Simulation summary

Task: estimate the HSE06@PBE result for wurtzite zinc sulfide (-1.2% (0001) biaxial strain).
Answer: calculated direct band gap 3.237 eV
Experiment gives unstrained ZnS (2H, P63mc) a band gap of 3.91 eV (2 K, gap at Gamma).

Q: What does PBEsol+D3(BJ) give for CuAu-type Ga0.5In0.5P?
A: The mean atomic volume is 22.3 A^3/atom.

Q: What does PBEsol give for MgTa2O6 (Cmmm)?
A: The calculated density is 7.753 g/cm³, the mean NN distance is 1.950 Å, the unit-cell parameter a is 6.614 Å, the b is 6.728 Å and the unit-cell edge length c is 9.283 Å.

Q: What does PBE give for Cu2Mg5O7 (No. 139)?
A: The D(E) averaged from about 0.4 eV below to about 0.4 eV above E_F is 0.245 states/eV per atom, the spin polarization ratio near the Fermi energy is -33.62 % and the maximum local spin moment is 0.487 μ_B.

Q: What does HSE06 give for cadmium chromium selenide spinel (+2% [111] uniaxial strain)?
A: The calculated band-gap energy is 1.10 eV.
Experimentally, unstrained CdCr2Se4 (Fd-3m) has a band gap of 1.3 eV (300 K).

Task: estimate the PBE result for Ag5AlLa2 (No. 166).
Answer: mean atomic volume 22.9 A^3/atom

Q: What does PBEsol give for MgZn3S4 (P3m1) (on the lattice of CdZn3S4)?
A: The stiffness matrix element C33 is 125.9 GPa and the stiffness matrix element C44 is 22.33 GPa.

Q: What does PBEsol give for ordered Hf0.25Zr0.75O2 (No. 121) (+1.5% (110) biaxial strain)?
A: The unit-cell parameter a is 5.072 Å, the unit-cell edge length c is 10.50 Å, the calculated density is 7.133 g/cm³, the mean NN distance is 2.060 Å, the shortest bond length from Zr to its first coordination sphere is 2.055 Å and the maximum distance from Zr to its first-shell neighbors is 2.087 Å.

Task: estimate the r2SCAN result for Ge6Si5Sn (No. 156) (+1.5% (0001) biaxial strain).
Answer: mean atomic volume 23.1 A^3/atom

Q: What does PET-OMAD-S (machine-learned potential) give for Hg3Zn3S5Te (P3m1)?
A: The G_H is 20.10 GPa, the Hill Young's modulus E_H is 54.27 GPa, the stiffness matrix element C11 is 84.19 GPa, the stiffness matrix element C12 is 48.44 GPa, the stiffness matrix element C13 is 42.26 GPa and the stiffness matrix element C33 is 111.6 GPa.

Task: estimate the rigid-ion Morse (force field) result for GeO6Si2 (No. 21) (+1.5% (001) biaxial strain).
Answer: strain energy 2.698 meV per atom and mean biaxial stress (tension positive) 1.924 GPa

Task: estimate the PBE result for CoFe (No. 12).
Answer: shortest bond length from Co to its first coordination sphere 2.429 Å and maximum distance from Co to its first-shell neighbors 2.480 Å

Q: What does PBE give for Mo3ReS5Se3 (No. 6) (+1.5% (001) biaxial strain)?
A: The D(E) averaged from about 0.4 eV below to about 0.4 eV above E_F is 0.290 states/eV per atom.

Q: What does PET-MAD-S 1.6 (machine-learned potential) give for GeO6SnZn2 (No. 146) (at 16 GPa)?
A: The mean atomic volume is 9.8 A^3/atom.

Q: What does PBEsol give for Al3La3N2O6 (No. 8) (-3% [010] uniaxial strain)?
A: The harmonic average of the effective mass of holes over crystal directions is 3.628 m_e, the strain energy is 7.506 meV per atom and the σ (uniaxial, tension positive) is -5.315 GPa.

Q: What does rigid-ion Morse (force field) give for alumina (No. 160) (+1.5% equibiaxial strain in (0001), other strain components zero)?
A: The lowest optical phonon frequency at Γ (imaginary shown as negative) is 200.8 cm⁻¹.

Task: estimate the r2SCAN result for ordered Hf0.5Zr0.5N (No. 59) (+1% (001) biaxial strain).
Answer: mean atomic volume 12.0 A^3/atom

Q: What does PBEsol give for BN (F-43m)?
A: The mean atomic volume is 5.9 A^3/atom.
When BN (F-43m) is measured, the volume is 5.91 Å³/atom (diffraction).

Q: What does r2SCAN give for chalcopyrite zinc silicon arsenide (-3% equibiaxial strain in (001), other strain components zero)?
A: The calculated direct band gap is 1.487 eV.
Experiment gives unstrained ZnSiAs2 (chalcopyrite, I-42d) a smallest direct gap of 2.12 eV (300 K, A transition, pseudodirect material).

Q: What does HSE06+D3(BJ)-ATM give for N2OSiZr (No. 9)?
A: The calculated band-gap energy is 4.71 eV.

Task: estimate the SevenNet-0 (machine-learned potential) result for PtRuGeSi (Pmc21).
Answer: G_H 26.50 GPa and Hill Young's modulus E_H 73.14 GPa

Task: estimate the PBEsol result for a sheet of In2TeSe (-2% uniaxial strain in its plane, at right angles to a shortest lattice vector).
Answer: strain energy 2.145 meV per atom and uniaxial stress as force per unit width (positive for tension) -0.929 N/m

Q: What does HSEsol give for ordered MoSe1.75Te0.25 (No. 6)?
A: The calculated band-gap energy is 1.12 eV.

Q: What does PBE give for InAlO3 (Cc)?
A: The shortest bond length from In to its first coordination sphere is 2.096 Å and the maximum distance from In to its first-shell neighbors is 2.175 Å.

Task: estimate the PBE+U result for AgF6Li2V (No. 14).
Answer: mean atomic volume 12.5 A^3/atom

Q: What does PBE give for CuHf2Ni (No. 38) (+0.8% (010) biaxial strain)?
A: The calculated band-gap energy is 0.00 eV.

Task: estimate the r2SCAN result for lutetium(III) selenide (No. 167) (fixed Lu2S3 cell).
Answer: harmonic average of the effective mass of holes over crystal directions 0.329 m_e

Task: estimate the r2SCAN result for Cd2Se3Zn (No. 156).
Answer: G_H 18.29 GPa, Hill Young's modulus E_H 49.37 GPa, stiffness matrix element C11 81.70 GPa, stiffness matrix element C12 40.45 GPa and stiffness matrix element C13 38.16 GPa

Q: What does Stillinger-Weber (force field) give for ordered ZnSe0.75Te0.25 (No. 8)?
A: The compression modulus is 74 GPa.

Task: estimate the LDA result for MoS2Te2Ti (No. 187) (+1.5% equibiaxial strain in (0001), other strain components zero).
Answer: D(E) averaged from about 0.2 eV below to about 0.2 eV above E_F 0.681 states/eV per atom, strain energy 3.839 meV per atom and mean biaxial stress (tension positive) 1.876 GPa

Q: What does PBEsol give for Co5PtSi3 (No. 38) (fixed PtPd5Si3 cell)?
A: The magnetic moment per atom is 0.56 μB per atom.

Q: What does LDA give for NbO4Sb (No. 52)?
A: The calculated band-gap energy is 2.50 eV.
Measurements on NbO4Sb (Pna21) find a band gap of 3.1 eV (powder, diffuse reflectance).